First-principles data

formula & symmetry & system & lab value & method & remark & highest Γ-point phonon frequency [1/cm] \\
\hline
Zn2GeO4 & I-42m & on the lattice of Zn2SiO4 & unstrained Zn2GeO4 (R-3): highest zone-centre phonon 802 cm⁻¹ (micro-Raman) & GGA-PBEsol & without LO-TO splitting & 748 \\
CaZn3S2Se2 & R3m & - & - & r²SCAN & without LO-TO splitting & 337 \\
BiGeSbSe4 & R3m & - & - & LDA & without LO-TO splitting & 208 \\
GeTe2 & Pbcn & +4.5% shear strain between [100] and [001] & - & r²SCAN & without LO-TO splitting & 163 \\
PtSnHfSe6 & R3 & +2.4% biaxial strain in the (0001) plane & - & rVV10 & without LO-TO splitting & 197 \\
Cd5SnS4Te2 & P3m1 & on the lattice of Cd5ZnS4Te2 & - & GGA-PBEsol & without LO-TO splitting & 310 \\
Li2CdSnBr6 & R3 & - & - & GGA-PBEsol & without LO-TO splitting & 241 \\
MoW3S2Se6 & P3m1 & -0.75% biaxial strain in the (0001) plane & - & PET-OMat-S+D3(BJ) (machine-learned potential) & without LO-TO splitting & 420 \\
Zn2ScPd2 & C2/m & on the lattice of Mg2ScPd2 & - & r²SCAN & without LO-TO splitting & 183 \\
Ti2NiB2 & Cmmm & - & - & GGA-PBEsol & without LO-TO splitting & 844 \\
Ga2InN2As & Imm2 & +1.5% biaxial strain in the (001) plane, other dimensions held & - & GGA-PBEsol & without LO-TO splitting & 504 \\
In4SiO8 & C2/m & - & - & GGA-PBEsol & without LO-TO splitting & 864 \\